DFT results

[PET-OMat-S (machine-learned potential)] CdO (F-43m), at 6 GPa: volume = 16.1 Å³ per atom [lab value: CdO (Fm-3m) at ambient pressure: volume 12.94 Å³/atom (diffraction)]
[revTPSS] Mg2BeN2 (I4/mmm): volume = 10.7 Å³ per atom
[HSE06] CdHgSTe (R3m), -2.4% (10-10) biaxial strain: volume = 29.6 Å³ per atom
[PBEsol] Li2HgSiTe4 (I-42m): elastic constant C33 = 35.17 GPa, elastic constant C44 = 8.40 GPa, Poisson's ratio (Hill average) = 0.347, longitudinal speed of sound in a polycrystal = 2.852 km/s, transverse speed of sound in a polycrystal = 1.379 km/s, elastic Debye temperature = 149.1 K
[HSE06] YNi2Zn (R-3m): lowest optical phonon at the zone centre (negative if imaginary) = 115.0 cm⁻¹
[PBEsol] In3GaAl3Sb7 (R3m): elastic constant C44 = 22.08 GPa, Poisson's ratio (Hill average) = 0.282, Vickers hardness (empirical estimate) = 3.696 GPa, longitudinal speed of sound in a polycrystal = 3.977 km/s, transverse speed of sound in a polycrystal = 2.191 km/s, elastic Debye temperature = 230.6 K
[PBEsol] CoSn4 (Ccce): density of states within about 0.2 eV of the Fermi level = 0.403 states/eV per atom
[HSE06] FeIr7 (Fm-3m), at 20 GPa (remark: not the ground state; doubtful): density of states within about 0.2 eV of the Fermi level = 0.603 states/eV per atom
[DD-r2SCANH] MgCd2Se3 (Cc): calculated band gap = 2.75 eV
[HSE06] In4GaP4Sb (Imm2): lowest optical phonon at the zone centre (negative if imaginary) = 40.96 cm⁻¹
[PBEsol] LaCo2Ag (P4/mmm): bulk modulus = 106 GPa
[revTPSS] β-molybdenum monoboride (Cmcm), +3.6% (100) biaxial strain: volume = 10.7 Å³ per atom [lab value: unstrained MoB (I41/amd): volume 10.23 Å³/atom (diffraction)]
[r²SCAN] Ti2BN (Cmcm), +1.5% [100]/[010] shear strain: mean distance to the nearest neighbour = 1.954 Å, shortest distance from Ti to its first shell of neighbours = 2.002 Å, longest distance from Ti to its first shell of neighbours = 2.175 Å
[MACE-MPA-0 (machine-learned potential)] Na3Ba3P2Sb (P-62m): formation energy = -0.78 eV per atom
[PET-OMat-S (machine-learned potential)] VB3 (R-3m): volume = 8.5 Å³ per atom
[PBEsol+DMFT] Rh3PdGa2 (P-3m1): largest lasting moment of a d shell in the paramagnet = 0.106 μB, largest instantaneous moment of a d shell = 1.229 μB, mass enhancement of the quasiparticles = 1.186
[r2SCAN+D3(BJ)] SbI3Br2Cl6 (P-1), at 3 GPa (remark: without LO-TO splitting): highest zone-center phonon frequency = 376 cm⁻¹
[rVV10+SOC] Nb4S5Se3 (P3m1): density of states within about 0.4 eV of the Fermi level = 0.740 states/eV per atom
[r²SCAN] Ag2Zn (Fmmm): volume = 16.1 Å³ per atom
[MACE-MPA-0 (machine-learned potential)] CaMgSeS (Amm2), uniaxially strained by -1.2% along [010] (remark: without LO-TO splitting): highest zone-center phonon frequency = 320 cm⁻¹
[LDA] 10H-zinc sulphide, -1.5% (11-20) biaxial strain: energy relative to the unstrained cell = 3.897 meV/atom, mean in-plane stress, positive in tension = -2.247 GPa
[SevenNet-0 (machine-learned potential)] MgSrPdAg (R3m) (remark: without LO-TO splitting): highest zone-center phonon frequency = 246 cm⁻¹
[Stillinger-Weber (force field)] Hg4Zn3Se2Te5 (R3m): volume = 29.6 Å³ per atom
[LDA] NbMo2C2N (Amm2): volume = 10.3 Å³ per atom
[r²SCAN] La3O2S (P-3m1): calculated band gap = 0.00 eV
[HSE06] SrCdBiF (P4/nmm), uniaxially strained by -1% along [110]: lattice constant a = 4.519 Å, lattice constant c = 9.721 Å, density = 7.163 g/cm³, mean distance to the nearest neighbour = 2.776 Å, shortest distance from Cd to its first shell of neighbours = 2.985 Å, longest distance from Cd to its first shell of neighbours = 3.218 Å
[LDA] SrFeCoSi2 (I-4m2), +0.75% (001) biaxial strain: density of states within about 0.2 eV of the Fermi level = 0.575 states/eV per atom
[HSE06] Al2PSb (P3m1): calculated band gap = 0.94 eV
[AM05] Ca3PbSe4 (Pmmm): volume = 26.5 Å³ per atom
[AM05] MnW3V8 (P-4m2) (remark: doubtful: it includes the strain energy of another functional's geometry): energy of mixing from WV2 and MnV2 in the Fd-3m structure = 29.86 meV/atom
[MACE-MPA-0 (machine-learned potential)] FeSi2 (Fm-3m), +1% biaxial strain in the (111) plane, other dimensions held (remark: without LO-TO splitting): highest zone-center phonon frequency = 264 cm⁻¹
[GW (G0W0@r2SCAN)] CdPb2S3 (Immm), +1.6% (001) biaxial strain: calculated band gap = 1.31 eV